HoFeO3 in Pnma; DFT-HSE06 (remark: 4f levels left out); theoretical electronic band gap 3.65 eV; vs experiment: optical gap 2.07 eV (taking the gap as direct, at room temperature, from a Tauc plot of absorbance, on a polycrystal)
Rb2KMg2Cl7 in I4/mmm; DFT-HSE06; theoretical electronic band gap 6.18 eV